First-principles data

[r²SCAN] CeIr3Sn2 (P6mm): V/N = 20 Å^3/atom
[r²SCAN] Sc2Zr6N7 (Fm-3m): V/N = 13 Å^3/atom
[r2SCAN+D4] GaHfSe3 (R-3): V/N = 25 Å^3/atom
[r²SCAN] Mg2SnSe3 (C2/c): V/N = 23 Å^3/atom
[r2SCAN+rVV10] Ga1 Ge2 Li8 S16 V1 Zn4 (P-42m, no. 111): V/N = 19 Å^3/atom
[r2SCAN+rVV10] H6SiC2P2O6 (P6_3, no. 173): V/N = 11 Å^3/atom
[GGA-PBEsol] Ag14 F1 Pt8 (P2/m, no. 10): V/N = 16 Å^3/atom
[r²SCAN] B8 Br2 I1 Ir6 Pt2 (P-1, no. 2): V/N = 19 Å^3/atom
[r²SCAN] Ni1 O15 Ti9 (P-1, no. 2): V/N = 10 Å^3/atom
[r²SCAN] Ac8 Pd21 Rh3 (P4/mmm, no. 123): V/N = 20 Å^3/atom
[r2SCAN+rVV10] NdAgS2 (R-3m): V/N = 22 Å^3/atom
[r2SCANh] wurtzite gallium(III) arsenide (P6_3mc, no. 186): V/N = 23 Å^3/atom [expt.: GaAs (F-43m): volume 22.59 Å³/atom (diffraction)]
[r²SCAN] Li8Hf16N21 (C2/m): V/N = 11 Å^3/atom
[r2SCAN+rVV10] AuP5O13 (P21): V/N = 13 Å^3/atom
[r²SCAN] gadolinium orthoniobate (GdNbO4) (I4_1/amd, no. 141): V/N = 15 Å^3/atom
[r2SCAN+rVV10] TaNbS4 (P-6m2): V/N = 20 Å^3/atom
[HSEsol] anhydrite (CaSO4) (Cmcm): V/N = 12 Å^3/atom [expt.: volume 12.71 Å³/atom (diffraction)]
[r²SCAN] Al4 Be15 O21 (Cm, no. 8): V/N = 7 Å^3/atom
[r²SCAN] Co2NiGe3 (C2/m): V/N = 13 Å^3/atom
[r²SCAN] Gd1 I6 Li3 (C2/m, no. 12): V/N = 35 Å^3/atom
[r²SCAN] CaHf4N6 (P2/m): V/N = 14 Å^3/atom
[GGA-PBEsol] perovskite strontium cerium oxide: V/N = 16 Å^3/atom
[PBE0] Ba23 Be1 O30 Sr6 (P1, no. 1): V/N = 20 Å^3/atom
[HSE] ThNbN3 (Pnma): V/N = 13 Å^3/atom